compound	space group	observed	functional	calculated energy band gap [eV]
Mg3TeSe2	No. 36	-	WC	2.36
K2As2SnS6	P-3	optical gap = 1.89 eV (at an unstated temperature, by diffuse reflectance, on a powder)	HSE06@PBE	2.19